First-principles data

| Compound | Symmetry | System | Functional | Remark | Result | expt. |
|---|---|---|---|---|---|---|
| Cu3Cl2Br | I4/mmm | - | GFN1-xTB (tight binding) | - | calculated energy gap 1.09 eV | - |
| Ge2SSe | Pm | +3% biaxial strain in the (001) plane | r²SCAN+rVV10 | - | V/N 23.4 A^3/atom | - |
| monoclinic Ni2PtPd | #12 | (001) plane strained biaxially by -3%, remaining dimensions unchanged | WC | - | magnetization M 0.49 Bohr magnetons per atom | - |
| ZrSSe | - | ultrathin sheet | DFT (PBE) | - | mean in-plane stiffness (2D Young's modulus) 69.03 N/m | - |
| orthorhombic BaSrHfZrO6 | #47 | shear strain of +2.25% between the [001] and [010] directions | DFT (PBE) | doubtful: the cells may differ in a second way, such as a distortion that only some of them made, so their differences needn't come from the stated change | hole effective mass (harmonic mean over directions) 1.190 m0 | - |
| defect chalcopyrite cadmium selenogallate | #82 | - | GLLB-SC | - | conduction-band effective mass 0.17 m0 | electron mass 0.14 m_e (single crystal, 13 K, analysis of measured exciton spectra) |
| tetragonal CoCuAl2 | #123 | under 5 GPa | SCAN | - | DOS within ~0.2 eV of EF 0.271 states/eV per atom; average Fermi velocity 7.529 10⁵ m/s; spin polarisation in the vicinity of the Fermi level 7.21 %; largest atomic spin magnetic moment 0.689 Bohr magnetons | - |
| SnCl4 | P2/c | - | rev-vdW-DF2 | - | conduction-band effective mass 0.63 m0 | - |
| HfSSe | - | ultrathin sheet, uniaxial Δa/a0 = +0.8%, with a the shortest lattice vector | DFT (LDA) | - | wavenumber of the lowest-lying optical phonon at the Brillouin zone centre (negative if imaginary) 51.76 cm^-1 | - |
| monoclinic GeSiN2O | #8 | (001) biaxial strain, ε = -0.5% | DFT (LDA) | - | conduction-band effective mass 0.46 m0 | - |
| tetragonal zinc monoxide (ZnO) | #136 | +2% uniaxial deformation along [001] | PW91 | - | calculated direct gap Eg,dir 0.823 eV | unstrained ZnO (hexagonal, P63mc): band gap 3.3 eV |
| monoclinic SnMoS4 | #10 | - | rev-vdW-DF2 | - | calculated density 4.601 g/cc; average nearest-neighbor distance 2.448 angstrom; a-axis length 5.501 angstrom; cell length b 3.451 angstrom; unit cell dimension c 6.523 angstrom; conventional unit-cell parameter β 92.17 degrees | - |